First-principles data

LDA predicts that hexagonal Hf2 N1 Si1 [P6_3/mmc, #194] has a volume of 14.2 A^3/atom.
TASK predicts that tetragonal Ge1 N4 Sc2 Zn1 [I-4, #82] has a calculated direct band gap of 4.005 eV.
PBEsol gives triclinic ordered ScTe0.5Se1.5 [P1, #1] (-4.5% biaxial strain in the (010) plane) (remark: without LO-TO splitting) a highest phonon wavenumber at q = 0 (without LO–TO splitting) of 290 1/cm.
r2SCAN gives Cr3MnGa2 [P4mm] a calculated band-gap energy of 0.00 eV.
HSE12s+SOC predicts that NbTa2Mo [Fm-3m] (on the lattice of NbW2Mo) has a N(E) within ~0.2 eV of EF of 0.934 states/eV per atom and a ⟨vF⟩ of 6.620 10⁵ m/s.
mBEEF gives tetragonal Ba3 Se5 Si1 [I4/mcm, #140] a ΔEf of -1.75 eV per atom.
PBEsol gives rhombohedral Ca1 Cl1 N1 Sr1 [R3m, #160] a Voigt–Reuss–Hill shear modulus of 35.68 GPa, an aggregate Young's modulus Y (VRH) of 88.83 GPa, a ΔE relative to P63mc of -4.59 meV/atom, a Poisson's ratio νH in the Hill approximation of 0.245 and a longitudinal wave velocity of the polycrystalline aggregate of 5.404 km s⁻¹.
PBEsol gives Ba2Cu2CoO2S2 [I4/mmm] (at 6 GPa) a net magnetic moment μ of 0.21 Bohr magnetons per atom.
PBEsol predicts that trigonal Cs1 F6 Rb1 Te1 [P3, #143] (+1% biaxial strain in the (0001) plane, other dimensions held) has a lowest optical phonon frequency at Γ (imaginary shown as negative) of 35.39 1/cm, a direction-averaged optical dielectric constant of 2.446, a directionally averaged long-wavelength refractive index of 1.564 and a Δn (ne − no) of -0.054.
HSE06 predicts that YSc2N [R-3m] has a B0 of 74 GPa.
r2SCAN+D4 predicts that rhombohedral ordered Cd0.25Hg0.75Te [R3m, #160] has a calculated band-gap energy of 0.00 eV.
WC gives Au2CrO2 [P-3m1] (+1% biaxial strain in the (0001) plane, other dimensions held) a spin polarization near the Fermi level of 86.68 % and a highest spin moment of any atom of 2.379 μB.
PET-MAD-S 1.6 (machine-learned potential) gives trigonal CGSe [P3m1, #156] a volume of 22.1 A^3/atom. In experiments on CuGaSe2 (I-42d), the volume is 21.76 Å³/atom (293 K, diffraction).
PET-OMAD-S (machine-learned potential) gives trigonal ordered HgS0.25Se0.75 [P3m1, #156] a B0 of 51 GPa.
HISS gives WReTeSe3 [Pmn21] a calculated band-gap energy of 0.00 eV.
optB88-vdW predicts that tetragonal Ge1 Ir2 La2 Si1 [P4mm, #99] has a ΔEf of -0.83 eV per atom.
PBEsol predicts that monoclinic Au3 Sn4 [C2/m, #12] has a lowest optical phonon frequency at Γ (imaginary shown as negative) of 29.82 1/cm.
PBEsol gives Al3As2Sb [P31m] (remark: doubtful) a direction-averaged optical dielectric constant of 10.53, an orientation-averaged phonon thermal conductivity at 300 K of 26.19 W m⁻¹ K⁻¹, a κL perpendicular to c at 300 K of 26.85 W m⁻¹ K⁻¹, a κL,c(300 K) of 24.86 W m⁻¹ K⁻¹, an average lattice thermal conductivity of the isotopically pure crystal at 300 K of 26.50 W m⁻¹ K⁻¹ and a directionally averaged long-wavelength refractive index of 3.246.
rVV10 predicts that orthorhombic Br2 F2 Pt1 [Cmmm, #65] has a B0 of 34 GPa.
MACE-MPA-0+D3(BJ) (machine-learned potential) gives CdZn4S2Te3 [R3m] a C44 of 15.16 GPa, a Poisson's ratio νH in the Hill approximation of 0.346, a longitudinal wave velocity of the polycrystalline aggregate of 3.793 km s⁻¹, a transverse sound velocity vt of the polycrystalline aggregate of 1.840 km s⁻¹ and a θD^el of 207.9 K.
r2SCAN+D3(BJ) predicts that monoclinic K2 La1 O4 Y1 [P2/m, #10] has an orientationally averaged effective hole mass (harmonic average) of 1.199 mₑ.
AM05 gives tetragonal Mg1 Na2 Se4 Sn1 [I-4, #82] a volume of 30.0 A^3/atom.
r2SCAN+SOC gives orthorhombic ordered Sr2Zn0.5Cd0.5 [Cmmm, #65] a volume of 39.0 A^3/atom.
LDA predicts that tetragonal Ag2 I4 Te1 [I4/m, #87] (+1.6% biaxial strain in the (100) plane) has a calculated direct band gap of 1.424 eV.